At the PBEsol level, rocksalt TaC (-0.8% biaxial strain in the (110) plane) shows a density of states within about 0.2 eV of the Fermi level of 0.306 states/eV per atom, a mean Fermi velocity of 9.624 10⁵ m/s, a Drude plasma energy (mean over directions) of 8.358 eV, a resistivity times mean free path, ρλ (mean over directions) of 6.900 10⁻¹⁶ Ω m², an energy relative to the unstrained cell of 2.914 meV/atom and a mean in-plane stress, positive in tension of -5.542 GPa. In the lab, unstrained TaC (Fm-3m) shows a plasma energy of 7.9 eV (fit to optical phase data).